DFT results

magnesium molybdenum oxide (Mg$_{2}$Mo$_{3}$O$_{8}$) [P6$_{3}$mc], Mg-site Hf (6-fold site), on 1 of 4 sublattice sites
functional: DFT-r2SCAN
remark: doubtful: a label or description may not fit the structure that was computed
lattice constant a: 5.774 Å
lattice constant c: 10.44 Å
mean distance from the doped site to its 6 nearest neighbours: 2.092 Å
change in volume per atom: 1.653 %

GeNi$_{7}$P$_{2}$Sb$_{2}$ [I4/mmm], Ge-site As, on 1 of 4 sublattice sites
functional: DFT-r2SCAN
lattice constant a: 3.574 Å
lattice constant c: 27.19 Å
mean distance from the doped site to its 12 nearest neighbours: 2.527 Å
change in volume per atom: 0.143 %

Se$_{6}$TaTe$_{2}$W$_{3}$ [Pmm2], W-site Bi (site 2 of 3), on 1 of 6 sublattice sites
functional: rVV10
lattice constant a: 3.567 Å
lattice constant b: 13.17 Å
lattice constant c: 6.193 Å
mean distance from the doped site to its 6 nearest neighbours: 2.837 Å
change in volume per atom: 4.953 %

CNb$_{2}$Se$_{2}$ [P-3m1]
functional: r2SCAN+rVV10
lattice constant a: 3.323 Å
lattice constant c: 9.087 Å

cesium silver carbide (CsAgC$_{2}$) [P4$_{2}$/mmc]
functional: DFT-HSE06
lattice constant a: 5.294 Å
lattice constant c: 8.965 Å
experiment: a = 5.247 Å

LaCoPdP2 [Cmme], Pt substituting for Pd, 1 in 6
functional: DFT-r2SCAN
lattice constant a: 5.874 Å
lattice constant b: 5.893 Å
lattice constant c: 9.394 Å
mean distance from the doped site to its 4 nearest neighbours: 2.526 Å
change in volume per atom: -0.029 %

Y$_{2}$Cu$_{3}$Zn$_{4}$Al intermetallic [P-4m2], Al-site Ga, on 1 of 4 sublattice sites
functional: DFT-r2SCAN
lattice constant a: 3.982 Å
lattice constant c: 10.71 Å
mean distance from the doped site to its 8 nearest neighbours: 2.669 Å
change in volume per atom: 0.004 %

Mg3Ag4Al [R-3m]
functional: DFT-r2SCAN
lattice constant a: 4.612 Å
lattice constant c: 22.67 Å

B2 AuSc
functional: DFT-r2SCAN
lattice constant a: 3.382 Å
density: 10.38 g/cm³
mean distance to the nearest neighbour: 2.929 Å
shortest distance between two atoms: 2.929 Å
experiment: a = 3.369 Å (experimental lattice constant quoted from earlier work)

ClFGe [P1]
functional: rVV10
lattice constant a: 4.447 Å
lattice constant b: 5.408 Å
lattice constant c: 6.021 Å

MgNbCo$_{2}$ intermetallic [P4/mmm]
functional: DFT-PBEsol
lattice constant a: 3.025 Å
lattice constant c: 6.083 Å
density: 7.015 g/cm³
mean distance to the nearest neighbour: 2.580 Å
shortest distance between two atoms: 2.532 Å

Al$_{4}$AsN$_{2}$P [P3m1], As-site Si, on 1 of 4 sublattice sites
functional: DFT-r2SCAN
lattice constant a: 3.490 Å
lattice constant c: 11.65 Å
mean distance from the doped site to its 4 nearest neighbours: 2.343 Å
change in volume per atom: -0.754 %

thallium gallium selenide (TlGaSe$_{2}$) [I4/mcm]
functional: DFT-PBEsol
lattice constant a: 7.946 Å
lattice constant c: 6.395 Å
density: 7.107 g/cm³
mean distance to the nearest neighbour: 2.637 Å
mean distance from Ga to its 4 nearest neighbours: 2.450 Å
experiment: a = 8.053, c = 6.417 Å, density = 6.72 g/cm³ (TlSe type, high-pressure form II, directly measured density)

sodium molybdenum chloride (Na$_{3}$MoCl$_{6}$) [P-31c], Mo-site Nb, on 1 of 4 sublattice sites
functional: DFT-r2SCAN
lattice constant a: 6.855 Å
lattice constant c: 12.30 Å
mean distance from the doped site to its 6 nearest neighbours: 2.503 Å
change in volume per atom: 0.320 %

calcium yttrium gallium oxide (CaY$_{2}$GaO) [P4/mmm]
functional: DFT-r2SCAN
lattice constant a: 4.713 Å
lattice constant c: 4.671 Å
density: 4.859 g/cm³
mean distance to the nearest neighbour: 2.540 Å
mean distance from Ga to its 12 nearest neighbours: 3.323 Å

NbCuIn2 [P4/mmm]
functional: DFT-r2SCAN
lattice constant a: 4.236 Å
lattice constant c: 4.010 Å

FeLaO$_{6}$SnSr [Pc], Fe-site Zn, on 1 of 4 sublattice sites
functional: DFT-r2SCAN
remark: not the ground state
lattice constant a: 5.645 Å
lattice constant b: 5.675 Å
lattice constant c: 9.753 Å
mean distance from the doped site to its 6 nearest neighbours: 2.080 Å
change in volume per atom: -0.277 %

VNi5P [P4/mmm]
functional: DFT-r2SCAN
lattice constant a: 3.560 Å
lattice constant c: 6.259 Å
density: 7.860 g/cm³
mean distance to the nearest neighbour: 2.307 Å
mean distance from P to its 8 nearest neighbours: 2.222 Å

calcium titanium oxide (CaTi$_{2}$O$_{4}$) [Cmcm], Ca-site Y, on 1 of 6 sublattice sites
functional: DFT-r2SCAN
lattice constant a: 3.093 Å
lattice constant b: 9.674 Å
lattice constant c: 10.03 Å
mean distance from the doped site to its 6 nearest neighbours: 2.311 Å
change in volume per atom: 0.371 %

tin tantalum oxide (SnTaO$_{3}$) [C2]
functional: DFT-r2SCAN
lattice constant a: 5.307 Å
lattice constant b: 9.179 Å
lattice constant c: 7.047 Å
β of the conventional cell: 103.4 °

O$_{5}$S$_{2}$Ti$_{2}$Y$_{2}$ [I4/mmm]
functional: DFT-HSE06
lattice constant a: 3.756 Å
lattice constant c: 22.88 Å
density: 4.297 g/cm³
mean distance to the nearest neighbour: 2.142 Å
shortest distance between two atoms: 1.789 Å
experiment: a = 3.777, c = 22.78 Å (powder X-ray diffraction)

AlAs$_{2}$B [Cm]
functional: DFT-r2SCAN
lattice constant a: 12.87 Å
lattice constant b: 7.474 Å
lattice constant c: 6.408 Å

Ir$_{2}$CuAl$_{4}$ intermetallic [R-3m]
functional: DFT-r2SCAN
lattice constant a: 4.212 Å
lattice constant c: 19.96 Å
density: 9.027 g/cm³
mean distance to the nearest neighbour: 2.503 Å
shortest distance between two atoms: 2.477 Å

hafnium platinum sulfide (Hf$_{3}$PtS$_{8}$) [C2/m], S-site Bi (site 3 of 4), on 1 of 24 sublattice sites
functional: r2SCAN+D3(BJ)
lattice constant a: 13.61 Å
lattice constant b: 3.598 Å
lattice constant c: 12.28 Å
mean distance from the doped site to its 3 nearest neighbours: 2.988 Å
change in volume per atom: 3.047 %

molybdenum vanadium rhenium telluride (Mo$_{2}$VReTe$_{8}$) [Pmm2]
functional: r2SCAN+rVV10
lattice constant a: 3.547 Å
lattice constant b: 13.98 Å
lattice constant c: 6.202 Å

calcium cobalt copper nitride (Ca$_{2}$CoCuN$_{2}$) [Pmmm], Co-site Ir, on 1 of 4 sublattice sites
functional: DFT-r2SCAN
lattice constant a: 3.576 Å
lattice constant b: 3.695 Å
lattice constant c: 6.921 Å
mean distance from the doped site to its 2 nearest neighbours: 1.868 Å
change in volume per atom: 1.409 %

MgLaYAl intermetallic [F-43m], La-site Ba, on 1 of 8 sublattice sites
functional: DFT-PBEsol
lattice constant a: 7.499 Å
mean distance from the doped site to its 8 nearest neighbours: 3.313 Å
change in volume per atom: 1.386 %

calcium oxide (CaO$_{2}$) [C2/c], Ca-site Y, 25% Y doping
functional: DFT-r2SCAN
lattice constant a: 7.380 Å
lattice constant b: 3.544 Å
lattice constant c: 6.758 Å
mean distance from the doped site to its 8 nearest neighbours: 2.350 Å
change in volume per atom: 2.018 %

AlAs$_{2}$In$_{2}$P [I-4m2], As-site Te, 10% Te doping
functional: DFT-r2SCAN
lattice constant a: 4.198 Å
lattice constant c: 17.87 Å
mean distance from the doped site to its 4 nearest neighbours: 2.804 Å
change in volume per atom: 2.622 %

Al$_{5}$As$_{5}$B$_{2}$P$_{2}$ [R3m], Al-site In (site 2 of 5), on 1 of 15 sublattice sites
functional: DFT-r2SCAN
lattice constant a: 3.813 Å
lattice constant c: 66.15 Å
mean distance from the doped site to its 4 nearest neighbours: 2.546 Å
change in volume per atom: 1.133 %

Mn$_{2}$Fe$_{4}$PdNi$_{5}$ intermetallic [P2/m], Mn-site Co, on 1 of 4 sublattice sites
functional: DFT-PBEsol
lattice constant a: 5.030 Å
lattice constant b: 3.562 Å
lattice constant c: 7.950 Å
mean distance from the doped site to its 12 nearest neighbours: 2.509 Å
change in volume per atom: 0.401 %

CaMgPt$_{2}$Al intermetallic [I-4m2]
functional: DFT-r2SCAN
lattice constant a: 4.113 Å
lattice constant c: 11.51 Å
density: 8.217 g/cm³
mean distance to the nearest neighbour: 2.700 Å
shortest distance between two atoms: 2.577 Å